First-principles data

| formula | symmetry | system | method | remark | result | measured |
|---|---|---|---|---|---|---|
| Si2 Ta1 Ti1 (11-20) | R-3m, no. 166 | 7.2-Å-thick slab | PBE | - | work function 4.5 eV | - |
| skippenite (Bi2Se2Te) | - | ultrathin sheet, 3 ML | HSE06@PBE | - | calculated smallest direct gap 1.063 eV | bulk Bi2Se2Te (alloy, R-3m): band gap 0.25 eV (ARPES at 10-80 K) |
| Ba1 F8 Sr3 | Pm-3m, no. 221 | - | PET-MAD-S 1.6+D3(BJ) (machine-learned potential) | - | energy of formation -4.3 eV per atom | - |
| InGaN2 | P3m1 | neutral Ga vacancy, 36-atom cell | PBE | doubtful: the moment doesn't fit the electron count, so bands are partly filled on this k-mesh | net spin moment of the cell 2.872 μB; largest spin moment on one atom 0.511 μB | - |
| Pb2SnSe3 | P-3m1 | (11-20) surface, 8.6 Å film | PBEsol | - | ionization potential 4.5 eV | - |
| As1 In6 P5 | Cm, no. 8 | - | PET-MAD-S 1.6 (machine-learned potential) | without LO-TO splitting | top optical phonon 327 cm⁻¹ | - |
| rocksalt TiN (110) | Fm-3m, no. 225 | 10.3-Å-thick slab | WC | - | density of states within about 0.2 eV of the Fermi level 0.428 states/eV per atom | - |
| Si4 Ta1 Ti1 (110) | F222, no. 22 | 6.2-Å-thick slab | r2SCAN | - | density of states within about 0.2 eV of the Fermi level 0.574 states/eV per atom | - |